According to DFT (r2SCAN), TiNb2Si2 (space group P4/mbm) (-0.75% biaxial strain in the (001) plane) has a lattice constant a of 6.616 Å, a c-axis length of 3.510 Å, a density of 6.265 g/cm³, a mean nearest-neighbour (NN) spacing of 2.501 Å, a smallest first-neighbour distance of niobium of 2.568 Å and a longest Nb–X distance (X = first-shell neighbor) of 2.665 Å.
At the r2SCAN+rVV10 level, W2Sn2S5Se3 (space group P3m1) shows a lattice constant a of 3.517 Å, a c-axis length of 24.37 Å, a density of 6.375 g/cm³ and a mean nearest-neighbour (NN) spacing of 2.534 Å.
Experimentally, unstrained As (gray, rhombohedral, R-3m) has a density of 5720 kg/m³ (293 K). Experimentally, unstrained As (α (A7), R-3m) has a = 3.76, c = 10.55 Å (hexagonal axes). At the r2SCAN+D3(BJ) level, gray As (space group R-3m) (+3% uniaxial strain along [11-20]) shows a lattice constant a of 3.758 Å, a c-axis length of 10.48 Å, a density of 5.719 g/cm³, a mean nearest-neighbour (NN) spacing of 2.499 Å, a smallest first-neighbour distance of arsenic of 2.499 Å and a longest As–X distance (X = first-shell neighbor) of 2.539 Å.
At the DFT (r2SCAN) level, TaRh2 (space group Cmcm, orthorhombic) shows a lattice constant a of 3.808 Å, a cell parameter along the b axis of 12.05 Å, a c-axis length of 3.937 Å, a density of 14.22 g/cm³ and a mean nearest-neighbour (NN) spacing of 2.674 Å.
Experimentally, VRh (P4/mmm) has a = 2.749, c = 3.595 Å (diffraction). According to DFT (r2SCAN), L10 VRh has a lattice constant a of 2.719 Å, a c-axis length of 3.624 Å, a density of 9.534 g/cm³, a mean nearest-neighbour (NN) spacing of 2.642 Å, a smallest first-neighbour distance of vanadium of 2.642 Å and a longest V–X distance (X = first-shell neighbor) of 2.719 Å.
As measured, PtCu (R-3m) has a = 2.7, c = 12.9 Å (L1_1 (rhombohedral, ordered)). As measured, PtCu (hongshiite, R-3m) has a density of 15.75 g/cm³. At the DFT (r2SCAN) level, L11 PtCu (space group R-3m, rhombohedral) shows a lattice constant a of 2.715 Å, a c-axis length of 12.82 Å, a density of 15.74 g/cm³ and a mean nearest-neighbour (NN) spacing of 2.650 Å.
According to r2SCAN+D3(BJ), TaSeS (space group R3m, rhombohedral) (ordered, space group R3m, 40% unlike pairs) has a lattice constant a of 3.385 Å, a c-axis length of 75.02 Å, a density of 7.816 g/cm³ and a mean nearest-neighbour (NN) spacing of 2.508 Å.
According to DFT (PBEsol), MgCdZn5O7 (space group R3m, rhombohedral) has a lattice constant a of 3.260 Å, a c-axis length of 56.62 Å, a density of 5.502 g/cm³ and a mean nearest-neighbour (NN) spacing of 1.979 Å.
According to PBE+U, Eu3Si6N4O9 (space group P3, trigonal) has a lattice constant a of 7.167 Å and a c-axis length of 6.692 Å.
Experiment gives Y5Mo2O12 (C2/m) a = 12.238, b = 5.718, c = 7.484 Å (single crystal, single-crystal X-ray diffraction, on the paper's own axes). At the DFT (r2SCAN) level, Y5Mo2O12 (space group C2/m, monoclinic) (+1.5% uniaxial strain parallel to [100]) shows a lattice constant a of 12.45 Å, a cell parameter along the b axis of 5.697 Å, a c-axis length of 7.491 Å, a density of 5.458 g/cm³, a mean nearest-neighbour (NN) spacing of 2.111 Å and a smallest first-neighbour distance of molybdenum of 1.925 Å.
At the DFT (r2SCAN) level, Sn4PbHgSe6 (space group C2/m, monoclinic) shows a lattice constant a of 7.323 Å, a cell parameter along the b axis of 12.76 Å, a c-axis length of 7.345 Å, a density of 6.951 g/cm³, a mean nearest-neighbour (NN) spacing of 2.969 Å and a conventional-cell β of 109.3 degrees.
In experiments on BiSBr (Pnma), a = 8.02, b = 4.01, c = 9.7 Å (diffraction, on the paper's own axes). In experiments on unstrained BiSBr (Pnma), the density is 6.83 g/cm³ (298 K, X-ray). According to r2SCAN+D3(BJ), demicheleite-(Br) (BiSBr) ((010) biaxial strain, ε = +2.4%) has a lattice constant a of 8.433 Å, a cell parameter along the b axis of 4.020 Å, a c-axis length of 10.09 Å, a density of 6.231 g/cm³, a mean nearest-neighbour (NN) spacing of 2.745 Å and a smallest first-neighbour distance of bismuth of 2.605 Å.
According to r2SCAN+D3(BJ), C9H5N (space group P-1, triclinic) ((001) biaxial strain, ε = -0.75%) has a lattice constant a of 3.729 Å, a cell parameter along the b axis of 8.729 Å, a c-axis length of 10.21 Å, a density of 1.311 g/cm³, a mean nearest-neighbour (NN) spacing of 1.147 Å and a smallest first-neighbour distance of hydrogen of 1.081 Å.
According to DFT (r2SCAN), TaTiCo2 (space group P4/mmm, tetragonal) has a lattice constant a of 4.363 Å, a c-axis length of 2.834 Å, a density of 10.67 g/cm³, a mean nearest-neighbour (NN) spacing of 2.601 Å, a smallest first-neighbour distance of tantalum of 2.601 Å and a longest Ta–X distance (X = first-shell neighbor) of 3.085 Å.
According to DFT (r2SCAN), TiW2AlC2 (space group P6_3/mmc, hexagonal) ((0001) biaxial strain, ε = -1.5%) has a lattice constant a of 2.937 Å, a c-axis length of 19.06 Å, a density of 10.88 g/cm³, a mean nearest-neighbour (NN) spacing of 2.229 Å, a smallest first-neighbour distance of titanium of 2.131 Å and a longest Ti–X distance (X = first-shell neighbor) of 2.131 Å.
According to DFT (PBEsol), MgRuCo2C (space group P4/mmm, tetragonal) ((001) biaxial strain, ε = -3%) has a lattice constant a of 3.662 Å, a c-axis length of 4.023 Å, a density of 7.859 g/cm³, a mean nearest-neighbour (NN) spacing of 2.019 Å, a smallest first-neighbour distance of ruthenium of 2.011 Å and a longest Ru–X distance (X = first-shell neighbor) of 2.011 Å.
According to DFT (r2SCAN), Pb3CdSe4 (space group P4/mmm) has a lattice constant a of 4.314 Å, a c-axis length of 12.04 Å, a density of 7.777 g/cm³, a mean nearest-neighbour (NN) spacing of 2.914 Å, a smallest first-neighbour distance of cadmium of 2.816 Å and a longest Cd–X distance (X = first-shell neighbor) of 3.051 Å.
According to DFT (r2SCAN), Zr2TiCu3 (space group P4/mmm, tetragonal) has a lattice constant a of 3.194 Å, a c-axis length of 9.616 Å, a density of 7.127 g/cm³ and a mean nearest-neighbour (NN) spacing of 2.731 Å.
At the DFT (r2SCAN) level, InPbSb (space group P6_3mc, hexagonal) ((0001) biaxial strain, ε = +1.5%) shows a lattice constant a of 4.467 Å, a c-axis length of 11.24 Å, a density of 7.584 g/cm³, a mean nearest-neighbour (NN) spacing of 3.091 Å, a smallest first-neighbour distance of antimony of 3.053 Å and a longest Sb–X distance (X = first-shell neighbor) of 3.167 Å.
According to DFT (PBEsol), SmYCo (space group Immm, orthorhombic) ((100) biaxial strain, ε = -1%) (remark: doubtful) has a lattice constant a of 3.701 Å, a cell parameter along the b axis of 6.756 Å, a c-axis length of 11.56 Å, a density of 6.852 g/cm³, a mean nearest-neighbour (NN) spacing of 2.602 Å and a smallest first-neighbour distance of yttrium of 2.754 Å.
At the DFT (r2SCAN) level, Ag3Cu4 (space group I4/mmm, tetragonal) ((001) biaxial strain, ε = -2%) shows a lattice constant a of 2.823 Å, a c-axis length of 24.52 Å, a density of 9.823 g/cm³, a mean nearest-neighbour (NN) spacing of 2.586 Å, a smallest first-neighbour distance of silver of 2.698 Å and a longest Ag–X distance (X = first-shell neighbor) of 3.272 Å.
According to r2SCAN+D3(BJ), Hf3SSeTe4 (space group P3m1, trigonal) (under 6 GPa) has a lattice constant a of 3.730 Å, a c-axis length of 18.41 Å, a density of 8.658 g/cm³, a mean nearest-neighbour (NN) spacing of 2.710 Å, a smallest first-neighbour distance of sulfur of 2.513 Å and a longest S–X distance (X = first-shell neighbor) of 2.513 Å.
According to DFT (r2SCAN), CrNi2Al3 (space group P4/mmm, tetragonal) ((001) biaxial strain, ε = +2%) (remark: not the ground state) has a lattice constant a of 2.946 Å, a c-axis length of 8.703 Å, a density of 5.505 g/cm³, a mean nearest-neighbour (NN) spacing of 2.520 Å, a smallest first-neighbour distance of chromium of 2.615 Å and a longest Cr–X distance (X = first-shell neighbor) of 2.973 Å.
Measurements on unstrained Ag3P11 (monoclinic, Cm) find a density of 3.88 g/cm³ (X-ray density, X-ray diffraction). At the DFT (r2SCAN) level, Ag3P11 (space group Cm, monoclinic) ((001) biaxial strain, ε = -3%) shows a lattice constant a of 12.63 Å, a cell parameter along the b axis of 7.347 Å, a c-axis length of 6.708 Å, a density of 3.993 g/cm³, a mean nearest-neighbour (NN) spacing of 2.237 Å and a smallest first-neighbour distance of silver of 2.456 Å.